Calculated properties

Task: estimate the PBEsol result for TiAlMo5 (No. 42).
Answer: atomic volume 15.3 Å³ per atom

Task: estimate the r2SCAN result for RuW3Ni2Cu2Al8 (No. 69).
Answer: bulk modulus B 172 GPa

Task: estimate the optB88-vdW result for layered perovskite Sr2TiO4.
Answer: calculated Eg 2.06 eV
Experiment gives Sr2TiO4 (I4/mmm) a band gap of 3.25 eV (powder, photoelectrochemical photocurrent spectrum).

Q: What does PBEsol give for Al2BiSbO8 (No. 71)?
A: The calculated Eg is 0.37 eV.

Q: What does PBEsol give for cubic Laves phase EuRh2 (-3.6% (001) biaxial strain, out-of-plane dimension fixed)?
A: The net magnetization is 2.11 μ_B/atom.

Task: estimate the SCAN0 result for chalcopyrite CuGaS2 (No. 122) (-2% [110] uniaxial strain).
Answer: calculated lowest direct band-gap energy E_dir 3.125 eV
Experimentally, unstrained CuGaS2 (chalcopyrite, I-42d) has a band gap of 2.4 eV (300 K).

Q: What does PBEsol give for MgZnHg2Te4 (No. 121) (biaxially strained by +2% in the (001) plane)?
A: The atomic volume is 32.9 Å³ per atom.

Q: What does LDA give for Hf3Ti3CoSeS (No. 174)?
A: The atomic volume is 15.5 Å³ per atom.